First-principles data

cesium zirconate (Cs2ZrO3) in Cmcm, No. 63
functional: r2SCAN meta-GGA
average volume per atom: 22 Å³/atom

ordered Cs0.5Na1.5O in P-3m1, No. 164
functional: r²SCAN+rVV10
average volume per atom: 18 Å³/atom

Mn2Fe2O5F3 in Amm2
functional: r²SCAN+U
average volume per atom: 11 Å³/atom

BaNiBi3 in P6_3/mmc, No. 194
functional: r2SCAN meta-GGA
average volume per atom: 30 Å³/atom

RaBaHf2O6 in P4/mmm, No. 123
functional: HSE06 hybrid DFT
average volume per atom: 15 Å³/atom

lithium cobalt oxide (LiCoO2) in Fd-3m, No. 227
functional: HSE06 hybrid DFT
average volume per atom: 8 Å³/atom
experiment: LiCoO2 (R-3m): volume = 8.04 Å³/atom (298 K, diffraction)

Cs2MnCl6 in Fm-3m, No. 225
functional: DFT (PBE)
average volume per atom: 32 Å³/atom

KCuFeS2 in Cm, No. 8
functional: r2SCAN meta-GGA
average volume per atom: 19 Å³/atom

NaWF7 in R3, No. 146
functional: r2SCAN meta-GGA
average volume per atom: 15 Å³/atom

CsLaOs2O7 in P4/mmm, No. 123
functional: r2SCAN meta-GGA
average volume per atom: 15 Å³/atom

lithium hexafluorostannate (Li2SnF6) in R-3, No. 148
functional: r²SCAN+rVV10
average volume per atom: 12 Å³/atom

NaCu4As2 in R-3m
functional: r2SCAN meta-GGA
average volume per atom: 16 Å³/atom

Mn3Ni3Ga2 in P-6m2, No. 187
functional: r2SCAN meta-GGA
average volume per atom: 13 Å³/atom

Nb2SeI6 in P-1, No. 2
functional: r²SCAN+rVV10
average volume per atom: 36 Å³/atom

ordered RhGe0.5Si0.5 in P2_1/m, No. 11
functional: r2SCAN meta-GGA
average volume per atom: 14 Å³/atom

ZnBe2N2 in I4/mmm
functional: r²SCAN+rVV10
average volume per atom: 10 Å³/atom

NbSeBr in R3m
functional: r2SCAN meta-GGA
average volume per atom: 24 Å³/atom

Cs2MoCl4 in P4/mmm, No. 123
functional: HSE06 hybrid DFT
average volume per atom: 39 Å³/atom

Mg4Sb2S in R3m, No. 160
functional: r2SCAN meta-GGA
average volume per atom: 26 Å³/atom

KBBr4 in Cmcm, No. 63
functional: DFT (PBE)
average volume per atom: 37 Å³/atom

BaPb2Cl6 in P3
functional: r²SCAN+rVV10
average volume per atom: 26 Å³/atom

BaLa3O4Cl4 in P4mm
functional: DFT (PBE)
average volume per atom: 21 Å³/atom

ZrAl3-type Pd3Tl in I4/mmm, No. 139
functional: r2SCAN meta-GGA
average volume per atom: 17 Å³/atom

CuPt-ordered In0.5Al0.5P in R3m, No. 160
functional: r²SCANh
average volume per atom: 23 Å³/atom